PBEsol predicts that PtAg2CuSn2 [Immm] has a density of 10.78 g/cm³, a mean distance to the nearest neighbour of 2.719 Å, a lattice constant a of 3.908 Å, a lattice constant b of 4.291 Å, a lattice constant c of 13.08 Å and a mean distance from the Pt site to its 12 nearest neighbours of 2.827 Å. HSE06+D3 predicts that C6H10Cl4N4Pd [#2] has a density of 2.005 g/cm³, a mean distance to the nearest neighbour of 1.273 Å, a lattice constant a of 7.110 Å, a lattice constant b of 7.140 Å, a lattice constant c of 7.229 Å and a mean distance from the Pd site to its 4 nearest neighbours of 2.304 Å. r2SCAN gives intermetallic La2Pt8NiPd [#191] a density of 15.27 g/cm³, a mean distance to the nearest neighbour of 2.713 Å, a lattice constant a of 5.393 Å and a lattice constant c of 17.30 Å. r2SCAN predicts that intermetallic Au2NiIn [#139] has a density of 14.33 g/cm³, a mean distance to the nearest neighbour of 2.835 Å and a mean distance from the Ni site to its 12 nearest neighbours of 2.855 Å. PBEsol gives LuPo [Fm-3m] a density of 10.97 g/cm³, a mean distance to the nearest neighbour of 3.074 Å, a lattice constant a of 6.148 Å and a mean distance from the Lu site to its 6 nearest neighbours of 3.074 Å. Experimentally, LuPo (Fm-3m) has a = 6.159 Å (diffraction). r2SCAN predicts that GaAlSbAs [Pmm2] has a density of 4.695 g/cm³, a mean distance to the nearest neighbour of 2.530 Å, a lattice constant a of 4.184 Å, a lattice constant b of 4.189 Å, a lattice constant c of 5.921 Å and a mean distance from the Sb site to its 4 nearest neighbours of 2.628 Å. r2SCAN+rVV10 gives AgNSiO [Cmcm] a density of 4.261 g/cm³, a mean distance to the nearest neighbour of 1.631 Å, a lattice constant a of 2.785 Å, a lattice constant b of 11.78 Å, a lattice constant c of 7.889 Å and a mean distance from the Si site to its first shell of neighbours of 1.632 Å. r2SCAN gives intermetallic TiMo2Cu [#99] a density of 8.483 g/cm³, a mean distance to the nearest neighbour of 2.645 Å, a lattice constant a of 3.181 Å, a lattice constant c of 5.867 Å and a mean distance from the Mo site to its 14 nearest neighbours of 2.865 Å. r2SCAN predicts that Cd6SSe4Te [#156] has a density of 6.787 g/cm³, a mean distance to the nearest neighbour of 2.836 Å, a lattice constant a of 4.038 Å, a lattice constant c of 19.93 Å and a mean distance from the Cd site to its first shell of neighbours of 2.851 Å. r2SCAN predicts that PbHg2Te3 (lead mercury telluride) [#164] has a density of 9.071 g/cm³, a mean distance to the nearest neighbour of 3.093 Å, a lattice constant a of 4.414 Å, a lattice constant c of 10.75 Å and a mean distance from the Pb site to its 6 nearest neighbours of 3.200 Å. rev-vdW-DF2 gives ZnV2S6 (zinc vanadium sulfide) [#12] a density of 3.817 g/cm³, a mean distance to the nearest neighbour of 2.333 Å, a lattice constant a of 12.20 Å, a lattice constant b of 3.235 Å, a lattice constant c of 8.115 Å and a β of the conventional cell of 102.2 °. PBEsol gives intermetallic FeNi5 [#65] a density of 9.192 g/cm³, a mean distance to the nearest neighbour of 2.444 Å, a lattice constant a of 3.479 Å, a lattice constant b of 10.39 Å, a lattice constant c of 3.490 Å and a mean distance from the Fe site to its 12 nearest neighbours of 2.455 Å. PBEsol predicts that intermetallic FePt4Mn4 [#139] (remark: doubtful) has a density of 15.29 g/cm³, a mean distance to the nearest neighbour of 2.472 Å, a lattice constant a of 7.814 Å, a lattice constant c of 3.757 Å and a mean distance from the Mn site to its 12 nearest neighbours of 2.605 Å. HSE06 predicts that Ba4Zn2N2AsP [#6] has a density of 5.274 g/cm³, a mean distance to the nearest neighbour of 2.349 Å, a lattice constant a of 7.135 Å, a lattice constant b of 4.146 Å, a lattice constant c of 9.130 Å and a β of the conventional cell of 108.4 °. r2SCAN gives MoCrIr6 [P4/mmm] a density of 18.99 g/cm³, a mean distance to the nearest neighbour of 2.719 Å, a lattice constant a of 5.438 Å, a lattice constant c of 3.847 Å and a mean distance from the Mo site to its 12 nearest neighbours of 2.719 Å. r2SCAN predicts that KGaC2O6 [#148] has a density of 3.193 g/cm³, a mean distance to the nearest neighbour of 1.499 Å, a lattice constant a of 4.762 Å, a lattice constant c of 18.18 Å and a mean distance from the Ga site to its 6 nearest neighbours of 1.975 Å. PBEsol predicts that intermetallic Fe8Au [#71] (↑↓↑↓ spin stacking of (001) planes) (remark: doubtful: the cells may differ in a second way, such as a distortion that only some of them made, so their differences needn't come from the stated change) has a density of 10.75 g/cm³ and a mean distance to the nearest neighbour of 2.343 Å. PBEsol predicts that intermetallic Ru4Pd4Ni [#139] has a density of 12.01 g/cm³, a mean distance to the nearest neighbour of 2.599 Å, a lattice constant a of 8.091 Å, a lattice constant c of 3.754 Å and a mean distance from the Ru site to its 12 nearest neighbours of 2.663 Å. r2SCAN gives Ta2Si6C7Ge [#160] a density of 5.802 g/cm³, a mean distance to the nearest neighbour of 1.944 Å, a lattice constant a of 3.206 Å, a lattice constant c of 66.30 Å and a mean distance from the Ta site to its 4 nearest neighbours of 2.075 Å. r2SCAN predicts that NiGa2P3 (nickel gallium phosphide) [#8] has a density of 4.325 g/cm³, a mean distance to the nearest neighbour of 2.245 Å, a lattice constant a of 6.511 Å, a lattice constant b of 11.22 Å, a lattice constant c of 6.497 Å and a β of the conventional cell of 109.7 °. HSE06 predicts that RbNa2Tl3I6 (rubidium sodium thallium iodide) [#12] has a density of 4.907 g/cm³, a mean distance to the nearest neighbour of 3.371 Å, a lattice constant a of 8.556 Å, a lattice constant b of 14.70 Å, a lattice constant c of 8.590 Å and a β of the conventional cell of 109.4 °. PBEsol gives InAl3As4 [Cmmm] a density of 5.327 g/cm³ and a mean distance to the nearest neighbour of 2.637 Å. r2SCAN gives In2SnGeSe4 [P2/m] a density of 6.127 g/cm³, a mean distance to the nearest neighbour of 2.884 Å, a lattice constant a of 7.152 Å, a lattice constant b of 4.132 Å, a lattice constant c of 7.154 Å and a β of the conventional cell of 109.2 °. PBEsol gives intermetallic Sc3Au2Zn [#123] a density of 8.854 g/cm³, a mean distance to the nearest neighbour of 2.880 Å, a lattice constant a of 3.349 Å, a lattice constant c of 9.933 Å and a mean distance from the Zn site to its 14 nearest neighbours of 3.059 Å. rev-vdW-DF2 predicts that Ag2PF8 [#12] has a density of 4.349 g/cm³, a mean distance to the nearest neighbour of 1.838 Å, a lattice constant a of 9.424 Å, a lattice constant b of 7.375 Å, a lattice constant c of 4.380 Å and a β of the conventional cell of 90.44 °. HSE06 predicts that HfSiGe2O8 [#2] (ordered P-1 structure with 50% unlike-atom pairs) has a density of 6.895 g/cm³, a mean distance to the nearest neighbour of 1.839 Å, a lattice constant a of 5.850 Å, a lattice constant b of 6.919 Å and a lattice constant c of 6.932 Å. r2SCAN+D3(BJ) predicts that C2H2N2S2 [Pbca] (at 4.5 GPa) has a density of 2.142 g/cm³, a mean distance to the nearest neighbour of 1.282 Å, a shortest distance from H to its first shell of neighbours of 1.046 Å, a longest distance from H to its first shell of neighbours of 1.079 Å and a change in volume of -18.48 %. r2SCAN gives argutite (GeO2) a density of 6.197 g/cm³, a mean distance to the nearest neighbour of 1.881 Å, a lattice constant a of 4.414 Å, a lattice constant c of 2.878 Å and a mean distance from the Ge site to its 6 nearest neighbours of 1.891 Å. Experiment gives it a density of 6.239 g/cm³ (tetragonal, 298 K) and a = 4.396 Å (298 K, X-ray powder diffraction). r2SCAN predicts that GeSi3 [#115] has a density of 3.147 g/cm³, a mean distance to the nearest neighbour of 2.370 Å, a lattice constant a of 3.883 Å, a lattice constant c of 5.490 Å and a mean distance from the Ge site to its 4 nearest neighbours of 2.394 Å. PBEsol predicts that L12 Fe3Ge (+1% axial strain in the [001] direction) has a density of 8.649 g/cm³, a mean distance to the nearest neighbour of 2.524 Å, a shortest distance from Ge to its first shell of neighbours of 2.524 Å, a longest distance from Ge to its first shell of neighbours of 2.542 Å and a mean transverse strain of -0.415 %. r2SCAN predicts that ScPO4 [#63] has a density of 3.281 g/cm³, a mean distance to the nearest neighbour of 1.616 Å, a lattice constant a of 5.295 Å, a lattice constant b of 8.001 Å, a lattice constant c of 6.687 Å and a mean distance from the Sc site to its 6 nearest neighbours of 2.133 Å. In experiments on ScPO4 (tetragonal, I41/amd), the density is 3.7 g/cm³. r2SCAN gives intermetallic Ru2CoCu5 [#156] a density of 9.835 g/cm³, a mean distance to the nearest neighbour of 2.539 Å, a lattice constant a of 2.589 Å, a lattice constant c of 16.83 Å and a mean distance from the Co site to its 12 nearest neighbours of 2.563 Å.